PBEsol+DMFT at 600 K, paramagnetic run on ZnMn3O7 (R-3) finished: maximum DMFT instantaneous local moment √⟨m_z²⟩ = 3.14 μ_B, largest long-lived local moment along one axis in paramagnetic DMFT = 2.93 μ_B, energy gap from paramagnetic DMFT = 2.1 eV
r²SCAN run on monoclinic La3YO6 (Cm) finished: bulk elastic modulus = 131 GPa
r²SCAN run on calcite-type strontium carbonate (R-3c) finished: bulk elastic modulus = 69 GPa [experiment: SrCO3 (Pnma): bulk modulus 62 GPa (powder, high-pressure X-ray diffraction)]
GGA-PBEsol run on tetragonal MnIr4 (I4/m), (121) surface finished: surface energy γ = 2.63 J m⁻²
r²SCAN run on rhombohedral Mn6Co6Ga3Ge (R-3m), (01-12) surface finished: work function Φ = 3.94 eV
r²SCANh run on orthorhombic potassium ferrate(VI) (K2FeO4) (Pnma) finished: computed lowest direct bandgap = 3.05 eV, ρ_calc = 2.91 g/cm³, formation energy ΔE_cp relative to the most competing phases = 8 meV atom⁻¹ [experiment: density 2.829 g/cm³]
r²SCAN run on LaCoAl4 (Pmma), temperature: 300, doping: 20 finished: Fermi surface complexity factor at 300 K for an electron concentration of 10²⁰ cm⁻³ = 4.4, complexity factor N_v*K* at a hole doping level of 10²⁰ cm⁻³ and T = 300 K = 2.5, two-signed thermopower at 300 K = 0.0 μV/K
r²SCAN+U run on CaMnF5 (C2/c) finished: largest atomic magnetic moment = 3.25 μ_B, μ_0M_s = 0.00 T, energetic preference for ferromagnetism over the lowest-lying alternative ordering = -20 meV per magnetic atom
r²SCAN+rVV10 run on cubic rubidium hexachlorostannate (Rb2SnCl6) (Fm-3m) finished: ρ_calc = 3.32 g/cm³, formation energy ΔE_cp relative to the most competing phases = -163 meV atom⁻¹, atomisation energy per atom = 3.28 eV atom⁻¹
r²SCAN run on alpha-lithium hexahydroaluminate finished: mean atomic volume = 8.7 Å³ per atom [experiment: volume 8.94 Å³/atom (diffraction)]
r²SCAN+rVV10 run on 2H-MoS2 (P63/mmc) finished: mean atomic volume = 18.2 Å³ per atom [experiment: volume 17.73 Å³/atom (diffraction)]
a photovoltaic cell's simulation (drift-diffusion, with HSE06's gap and AMSET on r²SCAN's bands) run on monoclinic LaGaTe2 (P2_1/m) finished: PCE under a 405 nm laser = 29.1 %, PV cell fill factor under monochromatic laser light at 405 nm = 84 %, short-circuit current per unit incident power under 405 nm laser illumination = 327 mA/W, open-circuit voltage under 405 nm laser illumination = 1.06 V
r²SCAN run on tetragonal thallium gallium telluride (TlGaTe2) (I4/mcm) finished: bulk elastic modulus = 25 GPa
r²SCAN run on trigonal NaSr2Ta3O9 (P-3m1) finished: mean atomic volume = 12.8 Å³ per atom
diffusion Monte Carlo on cohesion (with LDA's fixed nodes) run on trigonal calcium magnesium nitride (CaMg2N2) (P-3m1) finished: DMC cohesive energy = 3.86 eV atom⁻¹
r²SCAN run on trigonal BaCa2O3 (P-3m1) finished: formation energy = -2.98 eV atom⁻¹